With r²SCAN, we obtain for CdInPSe [R3m] a volume of 27 Å³/atom.

With EAM (force field), we obtain for Ag3Cu2 [P-3m1] a volume of 17 Å³/atom.

Calculations on Ta6V2Pd [Immm] with r²SCAN yield a volume of 17 Å³/atom.

Calculations on Co1 Rh8 [#139] with r²SCAN (remark: not the ground state) yield a volume of 13 Å³/atom.

Calculations on Ba1 Ge2 Sr1 [#26] with r²SCAN+D3(BJ)-ATM yield a volume of 30 Å³/atom.

With r²SCAN, we obtain for Al2 Pd3 Zn2 [#166] a volume of 15 Å³/atom.

Calculations on Au1 K5 P2 [#166] with PET-OMat-S (machine-learned potential) yield a volume of 31 Å³/atom. Experiment gives Au1 K5 P2 (P63/mmc) a volume of 32.18 Å³/atom (diffraction).

With PET-OMat-S (machine-learned potential), we obtain for Ag1 Sc3 Zn8 [#156] a volume of 17 Å³/atom.